perovskite MgGeO₃ by DFT-r2SCAN -> volume 9 Å³/atom [measured: MgGeO3 (C2/c): volume = 10.88 Å³/atom (293 K, diffraction)]
Y₂AgF₈ (yttrium silver fluoride) (C2/m, No. 12) by optB88-vdW -> volume 15 Å³/atom
NaInSiO₄ (I-4, No. 82) by DFT-r2SCAN -> volume 15 Å³/atom
L21 MgSnNi₂ by PET-OMat-S (machine-learned potential) -> volume 15 Å³/atom [measured: volume = 14.17 Å³/atom (diffraction)]
GaAl₄P₂N₃ (C2, No. 5) by DFT-PBEsol -> volume 14 Å³/atom
LaMn₂Ge₂N (Cmmm, No. 65), +1% biaxial strain in the (001) plane by PET-OMat-S (machine-learned potential) -> volume 16 Å³/atom
BeHF (I2₁2₁2₁, No. 24), -3% biaxial strain in the (100) plane by DFT-PBEsol -> volume 10 Å³/atom
Sc₄AsSe₃ (Cmmm, No. 65), +3% biaxial strain in the (001) plane by PET-OMat-S (machine-learned potential) -> volume 21 Å³/atom
Sr₂AuCoSi₂ (strontium gold cobalt silicide) (P-4m2, No. 115) by DFT-PBEsol (remark: not the ground state) -> volume 23 Å³/atom
beta-BeO, +0.5% uniaxial strain along [001] by r2SCAN-L -> volume 7 Å³/atom [measured: unstrained BeO (P42/mnm): volume = 6.97 Å³/atom (diffraction)]
Ca₄Co₂NiPtN₄ (Fmmm, No. 69) by MACE-MPA-0 (machine-learned potential) -> volume 15 Å³/atom
LiZnPO₄ (I-4, No. 82) by DFT-PBEsol -> volume 12 Å³/atom [measured: LiZnPO4 (Cc): volume = 12.02 Å³/atom (diffraction)]
La₄Co₂Zn₂BC (I4/mmm, No. 139) by DFT-r2SCAN -> volume 22 Å³/atom
CuInAl₄O₈ (copper indium aluminum oxide) (F-43m, No. 216) by r2SCANh -> volume 10 Å³/atom
BaIn₂TeSe₃ (C2, No. 5) by DFT-r2SCAN -> volume 34 Å³/atom
MoZr₂N (molybdenum zirconium nitride) (Immm, No. 71) by PET-MAD-S 1.6 (machine-learned potential) -> volume 16 Å³/atom
Si₃C (R3m, No. 160), at 7.5 GPa by vdW-DF2 -> volume 15 Å³/atom
MgHgS2 (R-3m), +0.5% biaxial strain in the (0001) plane by WC -> volume 24 Å³/atom
Nb₆IrRh intermetallic (Pm-3, No. 200) by SCAN+rVV10 -> volume 17 Å³/atom
Pb2ZnI6 (P-31m) by rev-vdW-DF2 -> volume 41 Å³/atom
KRbAuBr₃Cl (Pm, No. 6) by DFT-HSE06 -> volume 36 Å³/atom
InRh₂Si (indium rhodium silicide) (P4/mmm, No. 123) by DFT-PBEsol -> volume 14 Å³/atom
GaAuBi₂ intermetallic (R3m, No. 160), at 1.5 GPa by r2SCAN-L -> volume 32 Å³/atom
In₂SnS (indium tin sulfide) (I-42d, No. 122) by DFT-HSE06 -> volume 31 Å³/atom
ordered Mg₀.₄Cd₀.₆S (R3m, No. 160), at 0.5 GPa by DFT-r2SCAN -> volume 24 Å³/atom
Mg₂AuInSe₄ (magnesium gold indium selenide) (Cm, No. 8) by DFT-r2SCAN -> volume 27 Å³/atom
Ga4AsBi3 (R3m) by SevenNet-l3i5 (machine-learned potential) -> volume 31 Å³/atom
Zr5WC3 (P3m1) by MACE-MPA-0 (machine-learned potential) -> volume 16 Å³/atom
PbAs₂Te₄ (R-3m, No. 166) by optB88-vdW -> volume 32 Å³/atom
MAX-phase V₂GaC, +1.2% uniaxial strain along [11-20] by r2SCAN+SOC -> volume 12 Å³/atom
B1 PbS by DFT-HSE06 -> volume 27 Å³/atom [measured: volume = 25.91 Å³/atom (150 K, diffraction)]
Ga₃B₂As₄Sb (Imm2, No. 44) by DFT-r2SCAN -> volume 20 Å³/atom